Calculated properties

Formula	Symmetry	System	Method	Remark	Result	experimental value
ZrNb5N6	R32	+4.5% biaxial strain in the (10-10) plane	r²SCAN	-	cell volume per atom 12 Å³ per atom	-
Fe5Pt	Cmmm	-	GGA-PBE	-	net magnetization 2.3 μ_B/atom	-
half-Heusler SnPtHf	-	-	LDA	-	cell volume per atom 21 Å³ per atom	volume = 20.94 Å³/atom (diffraction)
ordered W0.5Mo0.5Si2	P2	(010)-plane biaxial strain: +1.6%, cell clamped out of plane	GGA-PBEsol	-	E(ε) − E(0) 11.62 meV per atom; half-trace of the in-plane stress tensor (compression negative) 8.550 GPa	-
VTaLi2O6	R3	-	GGA-PBE	-	calculated lowest direct bandgap 2.598 eV	-
NbTaNa2O6	R3	+1.5% equibiaxial strain in (0001)	GGA-PBE	-	E(ε) − E(0) 5.103 meV per atom; half-trace of the in-plane stress tensor (compression negative) 4.039 GPa	-
ordered Ge0.125Si0.875	Pmm2	at a pressure of 1 GPa	rSCAN	-	calculated energy gap 0.7 eV	-
ilmenite magnesium metastannate	-	-	GGA-PBE	doubtful	hole conductivity effective mass (directional harmonic mean) 1.903 m_e	-